optB88-vdW predicts that WZrGe2 in P-6m2 has a DOS near EF (about ±0.2 eV) of 0.899 states/eV per atom and a Fermi velocity averaged over the Fermi surface of 3.698 10⁵ m/s. DFT-PBEsol gives hcp Hf in P6_3/mmc a DOS near EF (about ±0.2 eV) of 0.797 states/eV per atom, a Fermi velocity averaged over the Fermi surface of 3.937 10⁵ m/s, an isotropically averaged Drude plasma energy of 4.245 eV, a Drude plasma frequency for light polarized in the basal plane of 4.160 eV, a ħω_p,c of 4.410 eV and a bulk resistivity × MFP, directional mean of 13.53 10⁻¹⁶ Ω m². DFT-PBE gives rocksalt LaP (remark: doubtful) a DOS near EF (about ±0.2 eV) of 0.096 states/eV per atom. r2SCAN+D3(BJ) gives Mo2RuCu in P4mm (on the lattice of Ti2RuCu) a DOS near EF (about ±0.2 eV) of 0.961 states/eV per atom and a Fermi velocity averaged over the Fermi surface of 2.660 10⁵ m/s. LDA+SOC predicts that beta-Sn in I4_1/amd (pressure: 3 GPa) has a DOS near EF (about ±0.2 eV) of 0.426 states/eV per atom and a Fermi velocity averaged over the Fermi surface of 13.32 10⁵ m/s. DFT-PBE gives Rh2SrGe2 in I4/mmm a DOS near EF (about ±0.2 eV) of 0.316 states/eV per atom. DFT (r2SCAN) predicts that W2TaMo in P4/mmm has a DOS near EF (about ±0.2 eV) of 0.352 states/eV per atom, a Fermi velocity averaged over the Fermi surface of 8.050 10⁵ m/s, an arithmetic mean of the Voigt and Reuss shear moduli of 124.4 GPa, a VRH Young's modulus of 324.9 GPa, a C11 of 437.1 GPa and a C12 of 223.7 GPa. DFT (r2SCAN) gives CuIr in Pmmn a DOS near EF (about ±0.2 eV) of 0.985 states/eV per atom, a Fermi velocity averaged over the Fermi surface of 3.010 10⁵ m/s, an arithmetic mean of the Voigt and Reuss shear moduli of 90.71 GPa, a VRH Young's modulus of 241.0 GPa, an isotropically averaged Drude plasma energy of 5.334 eV and a bulk resistivity × MFP, directional mean of 7.676 10⁻¹⁶ Ω m². rSCAN predicts that TlCa in Pm-3m (keeping the CaHg lattice) has a DOS near EF (about ±0.2 eV) of 0.398 states/eV per atom. DFT-PBE gives GaTaN2 in P3m1 (keeping the TaAlN2 lattice) a DOS near EF (about ±0.2 eV) of 0.430 states/eV per atom and a Fermi velocity averaged over the Fermi surface of 3.830 10⁵ m/s. DFT-PBEsol gives CaF2-type Ga2Pt (shear strain of +3.38% between the [110] and [001] directions) a DOS near EF (about ±0.2 eV) of 0.386 states/eV per atom, a Fermi velocity averaged over the Fermi surface of 10.32 10⁵ m/s, an isotropically averaged Drude plasma energy of 8.264 eV, a bulk resistivity × MFP, directional mean of 8.087 10⁻¹⁶ Ω m², a strain energy per atom of 2.012 meV/atom and a τ of 1.070 GPa. LDA (VWN)+SOC gives AlAg2Sc in Fm-3m a DOS near EF (about ±0.2 eV) of 0.407 states/eV per atom and a Fermi velocity averaged over the Fermi surface of 5.967 10⁵ m/s. DFT-PBE predicts that hcp Zn (remark: doubtful: the average over energy may be far from the value at the Fermi level itself, and can even change the other way) has a DOS near EF (about ±0.2 eV) of 0.190 states/eV per atom. DFT-PBE gives Mo2AsB in P-6m2 a DOS near EF (about ±0.2 eV) of 0.377 states/eV per atom and a Fermi velocity averaged over the Fermi surface of 4.350 10⁵ m/s. DFT-PBEsol gives AgTi2 in I4/mmm (keeping the Ti2Cd lattice) a DOS near EF (about ±0.2 eV) of 1.002 states/eV per atom and a Fermi velocity averaged over the Fermi surface of 2.785 10⁵ m/s. DFT (r2SCAN) predicts that VNbC in P3m1 has a DOS near EF (about ±0.2 eV) of 0.407 states/eV per atom, a Fermi velocity averaged over the Fermi surface of 2.622 10⁵ m/s, an arithmetic mean of the Voigt and Reuss shear moduli of 100.7 GPa, a VRH Young's modulus of 263.8 GPa, a C11 of 428.3 GPa and a C12 of 148.0 GPa. vdW-DF-cx gives SnNi2Lu in Fm-3m (keeping the LiNi2Sn lattice) a DOS near EF (about ±0.2 eV) of 0.586 states/eV per atom, a Fermi velocity averaged over the Fermi surface of 3.838 10⁵ m/s and a largest local magnetic moment (spin contribution) of 0.000 μ_B. DFT-PBEsol gives Cu2Pt in Fd-3m a DOS near EF (about ±0.2 eV) of 0.340 states/eV per atom, an arithmetic mean of the Voigt and Reuss shear moduli of 69.13 GPa, a VRH Young's modulus of 186.7 GPa, a C11 of 277.5 GPa, a C12 of 173.8 GPa and a C44 of 83.84 GPa. r2SCAN+SOC predicts that SnCuAuPd2 in P3m1 has a DOS near EF (about ±0.2 eV) of 0.424 states/eV per atom. optB88-vdW predicts that WAlC2 in P3m1 has a DOS near EF (about ±0.2 eV) of 0.450 states/eV per atom and a Fermi velocity averaged over the Fermi surface of 3.064 10⁵ m/s. DFT (r2SCAN) predicts that NbHfC in R3m has a DOS near EF (about ±0.2 eV) of 0.618 states/eV per atom, a Fermi velocity averaged over the Fermi surface of 4.101 10⁵ m/s, an isotropically averaged Drude plasma energy of 4.618 eV, a Drude plasma frequency for light polarized in the basal plane of 4.291 eV, a ħω_p,c of 5.210 eV and a bulk resistivity × MFP, directional mean of 10.73 10⁻¹⁶ Ω m². DFT (LDA) gives Mo3Ti in P4/mmm a DOS near EF (about ±0.2 eV) of 0.655 states/eV per atom and a Fermi velocity averaged over the Fermi surface of 6.171 10⁵ m/s. DFT-PBE gives hexagonal Ag2O in P-3m1 (on the lattice of Ag2F) a DOS near EF (about ±0.2 eV) of 0.877 states/eV per atom and a Fermi velocity averaged over the Fermi surface of 2.259 10⁵ m/s. vdW-DF2 predicts that bcc Na has a DOS near EF (about ±0.2 eV) of 0.423 states/eV per atom, a Fermi velocity averaged over the Fermi surface of 11.52 10⁵ m/s, an isotropically averaged Drude plasma energy of 6.287 eV and a bulk resistivity × MFP, directional mean of 13.74 10⁻¹⁶ Ω m². Experimentally, it has a plasma energy of 5.7 eV (by fitting optical data). DFT-PBEsol predicts that Cr3Si-type Nb3Sb (uniaxially strained by -2.4% along [001]) (remark: doubtful) has a DOS near EF (about ±0.2 eV) of 0.472 states/eV per atom. DFT (r2SCAN) predicts that MoCoAgCu in F-43m has a DOS near EF (about ±0.2 eV) of 0.649 states/eV per atom, a Fermi velocity averaged over the Fermi surface of 2.847 10⁵ m/s, a spin polarization near the Fermi level of -39.68 %, a largest local magnetic moment (spin contribution) of 1.688 μ_B, an isotropically averaged Drude plasma energy of 3.374 eV and a bulk resistivity × MFP, directional mean of 13.79 10⁻¹⁶ Ω m². BLYP gives NbC in P6_3/mmc (keeping the NbN lattice) a DOS near EF (about ±0.2 eV) of 0.598 states/eV per atom. DFT-PBEsol gives VSe in P6_3/mmc (remark: not the ground state) a DOS near EF (about ±0.2 eV) of 0.967 states/eV per atom, a Fermi velocity averaged over the Fermi surface of 2.599 10⁵ m/s, a spin polarization near the Fermi level of 43.88 %, a largest local magnetic moment (spin contribution) of 1.704 μ_B, an isotropically averaged Drude plasma energy of 3.591 eV and a Drude plasma frequency for light polarized in the basal plane of 2.651 eV. DFT (r2SCAN) gives HfTaN in P4/nmm a DOS near EF (about ±0.2 eV) of 0.415 states/eV per atom. PBE+SOC gives rocksalt HfC (pressure: 12 GPa) a DOS near EF (about ±0.2 eV) of 0.127 states/eV per atom. DFT-PBE gives MoTaCO in P3m1 (keeping the TaMoCN lattice) a DOS near EF (about ±0.2 eV) of 0.513 states/eV per atom and a Fermi velocity averaged over the Fermi surface of 4.071 10⁵ m/s. DFT (LDA) predicts that PdTe2 in P-3m1 has a DOS near EF (about ±0.2 eV) of 0.479 states/eV per atom and a Fermi velocity averaged over the Fermi surface of 6.641 10⁵ m/s.